Simulation summary

CaCo2Si3(101) surface (space group I4/mmm), spin-paired calculation | DFT-r2SCAN | WF 3.5 eV
Hf3Be2B4(40-1) surface (space group C2/m) | DFT-r2SCAN | WF 4.2 eV
Sr3Pd2Ga9(130) surface (space group Immm) | r²SCAN+rVV10 | WF 3.6 eV
W5Mo3 (space group P4/mmm), (111) surface | DFT-r2SCAN | WF 4.5 eV
NiPdSi2(11-1) surface (space group P21/m), spin-paired calculation | DFT-r2SCAN | WF 4.8 eV
1T-titanium ditelluride(0001) surface | r²SCAN+rVV10 | WF 5.0 eV; vs observed: TiTe2 (1T-CdI2 type, P-3m1): work function = 5.5 eV ((001) face, very-low-energy electron diffraction)
Hf3CS3(110) surface (space group I4132) | DFT-r2SCAN | WF 4.6 eV
TmNiSi2 (space group Cmcm), (001) surface, no spin | DFT-r2SCAN | WF 4.2 eV
Hf4NiGa(332) surface (space group P4/mcc), spin-paired calculation | DFT-PBEsol | WF 4.1 eV
HfNiAu(112) surface (space group Pnma), spin-paired calculation | DFT-r2SCAN | WF 4.4 eV
HfZrN2 (space group P4/mmm), (210) surface | DFT-r2SCAN | WF 2.4 eV
PrAu2In(211) surface (space group Fm-3m) | DFT-r2SCAN | WF 3.6 eV
A15 Ta3Au(210) surface (space group Pm-3n) | DFT-r2SCAN | WF 4.4 eV
Sc3GeSe2(131) surface (space group C2/m) | r²SCAN+rVV10 | WF 3.5 eV
Hf2Ni7(20-1) surface (space group C2/m), spin-paired calculation | DFT-r2SCAN | WF 4.3 eV
Ta3S2(010) surface (space group Aem2) | DFT-r2SCAN | WF 4.9 eV
BaPd3Ga2(11-22) surface (space group P6/mmm) | DFT-r2SCAN | WF 3.5 eV
PtB (space group R-3m), (10-11) surface | DFT-PBEsol | WF 5.2 eV
CaAu2Si(150) surface (space group Cmcm) | DFT-r2SCAN | WF 4.1 eV
CrB-type vanadium monoboride(111) surface | r²SCAN+rVV10 | WF 4.7 eV
La3Cu2Si3(041) surface (space group Cmcm) | DFT-r2SCAN | WF 3.0 eV
Zr2SiAsSe2 (space group P-4m2), (001) surface | DFT-r2SCAN | WF 4.6 eV
NiRhP(111) surface (space group P4/nmm), spin-paired calculation | DFT-r2SCAN | WF 5.0 eV
Y3Sc2Ge3(10-12) surface (space group P63/mcm) | DFT-r2SCAN | WF 3.6 eV